Simulation summary

Task: estimate the DFT-LDA result for Ca3Al2O6 (I4/mmm).
Answer: mean electron effective mass 0.56 m_e

Task: estimate the mBEEF result for LiPd2Cu9 (#164).
Answer: formation energy -0.11 eV/atom

Task: estimate the GGA-PBEsol result for ZnHfO3 (#161).
Answer: density 8.451 g/cm³, mean distance to the nearest neighbour 1.999 Å, lattice constant a 5.271 Å and mean distance from the Zn site to its 6 nearest neighbours 2.181 Å

Task: estimate the MACE-MPA-0+D3(BJ) (machine-learned potential) result for CdSbSe3 (R-3).
Answer: bulk modulus 29 GPa

Task: estimate the BEEF-vdW result for Cu2Sn2As3Sb (C2).
Answer: volume 26.7 Å³/atom

Experiment gives unstrained Ti (P63/mmc) a volume of 17.66 Å³/atom (diffraction).
Q: What does PET-OMAD-S (machine-learned potential) give for alpha-titanium (#194) ((10-10) in-plane biaxial strain of +1%)?
A: The volume is 16.9 Å³/atom.

Task: estimate the GGA-PBEsol result for ZrPtO4 (I41md).
Answer: elastic constant C13 203.2 GPa, elastic constant C33 365.0 GPa, elastic constant C44 82.03 GPa, Poisson's ratio (Hill average) 0.353, longitudinal speed of sound in a polycrystal 6.317 km/s and transverse speed of sound in a polycrystal 3.012 km/s

Task: estimate the BEEF-vdW result for YScSe2 (#8).
Answer: volume 22.7 Å³/atom

Q: What does GGA-PBEsol give for D019 WIr3?
A: The density of states within about 0.2 eV of the Fermi level is 0.519 states/eV per atom.

Task: estimate the GGA-PBEsol result for Cu2AlGaTe4 (#82).
Answer: hole mass (harmonic mean over directions) 0.191 m_e, shear modulus (Hill average) 25.91 GPa, Young's modulus (Hill average) 67.52 GPa, highest zone-centre vibration of the computed cell 301.8 cm⁻¹, energy of mixing from CuAlTe2 and CuGaTe2 in the I-42d structure 0.752 meV/atom and Poisson's ratio (Hill average) 0.303

Task: estimate the r2SCAN meta-GGA result for TeS (#1) (remark: doubtful: it relaxed to a cell whose proportions differ from the given one's by over 8%).
Answer: volume 30.3 Å³/atom

As measured, unstrained FeSi (P213) has a smallest direct gap of 0.08 eV (single crystal, 4.2 K, infrared reflectivity and THz spectroscopy).
Task: estimate the HSE06 hybrid DFT result for epsilon-iron monosilicide (under biaxial strain of +3% in the (001) plane, other dimensions fixed).
Answer: computed smallest direct gap 1.508 eV, energy relative to the unstrained cell 33.12 meV/atom and mean in-plane stress, positive in tension 15.81 GPa

Q: What does r2SCAN meta-GGA give for RhNi2Zn3 (#123)?
A: The phonon-limited resistivity at 300 K is 6.6 μΩ cm.

Task: estimate the GGA-PBEsol result for YScN2 (Pmmn) (+1.5% biaxial strain in the (001) plane, other dimensions held) (remark: without LO-TO splitting).
Answer: highest zone-center phonon frequency 562 cm-1

Q: What does GGA-PBEsol give for KMgAsCl6 (P312)?
A: The computed smallest direct gap is 3.566 eV.

Q: What does GGA-PBEsol give for LuTi2Ga4 (#139) (+1.2% axial strain in the [001] direction)?
A: The volume is 16.9 Å³/atom.